Computed values

When triclinic Cu2TeI5Br (space group P1, no. 1) is calculated with rVV10 (remark: doubtful), the direction-averaged hole mass mh (harmonic mean) is 0.524 m_e.
When tetragonal NbAs (space group I4_1md, no. 109) (strained +3.6% in shear between [100] and [001]) is calculated with DFT (LDA), the E(ε) − E(0) is 5.794 meV per atom and the shear stress is 3.339 GPa.
We ran AM05 on Ge3Si (space group P3m1) (-2% biaxial strain in the (0001) plane) (remark: doubtful: the gap is so narrow that the bands may be crossed or inverted) and found that its calculated bandgap is 0.05 eV.
When cubic Gd3ScO (space group Pm-3m, no. 221) is calculated with rMS-RPBEl (remark: not the ground state), the net magnetic moment μ is 4.44 Bohr magnetons per atom.
When Ga4CN2O (space group I-42m) is calculated with r²SCAN+SOC, the calculated lowest direct bandgap is 2.088 eV.
We ran hybrid DFT (HSE06) on Zr4Ni4AlGaSb2 (space group I-4) and found that its average volume per atom is 17.9 A^3/atom.
When tetragonal TaPt2Ni (space group I4/mmm, no. 139) is calculated with DFT-PBEsol, the c13 is 217.5 GPa, the c33 is 424.1 GPa, the c44 is 147.8 GPa, the ħω_p (directional average) is 4.569 eV, the intraband plasma energy for polarisation parallel to the basal plane is 4.385 eV and the ωp ∥ c is 4.919 eV.
We ran MN15-L on orthorhombic BaHg2 (space group Imma, no. 74) (lattice parameters set to BaIn2 values) and found that its density of states N(E) averaged over approximately EF ± 0.2 eV is 0.769 states/eV per atom.
We ran r²SCAN+D3(BJ) on monoclinic Sb3AsO2S4 (space group Cm, no. 8) (remark: doubtful) and found that its direction-averaged hole mass mh (harmonic mean) is 1.433 m_e.
When monoclinic Nb2WMo (space group C2/m, no. 12) is calculated with rVV10, the density of states N(E) averaged over approximately EF ± 0.2 eV is 0.721 states/eV per atom and the average electron speed at the Fermi level is 6.398 10⁵ m/s.
When orthorhombic PbHg2ZnTe4 (space group Pmm2, no. 25) is calculated with r²SCAN0, the average volume per atom is 35.7 A^3/atom.
We ran DFT (r2SCAN) on hexagonal MnPd5 (space group P-62m, no. 189) (remark: not the ground state) and found that its net magnetic moment μ is 0.93 Bohr magnetons per atom.
We ran mBEEF on tetragonal Na3CdH5 (space group I4/mcm, no. 140) and found that its direction-averaged hole mass mh (harmonic mean) is 1.141 m_e.
We ran DFT (r2SCAN) on triclinic Cu2GaBTeSe3 (space group P1, no. 1) and found that its E_f is -0.29 eV per atom.
We ran hybrid DFT (HSE06) on tetragonal LaMnSi (space group P4/nmm, no. 129) (lattice parameters set to LaMnGe values) and found that its net magnetic moment μ is 1.31 Bohr magnetons per atom. Experimentally, unstrained LaMnSi (PbFCl type, P4/nmm) has a saturation moment per atom of 0.08 μB.
We ran DFT (LDA) on scrutinyite-type SnO2 (remark: without LO-TO splitting) and found that its highest optical phonon frequency at Γ is 744 cm^-1. Experimentally, SnO2 (rutile, P42/mnm) has a highest zone-centre phonon of 779.2 cm⁻¹ (powder, Raman).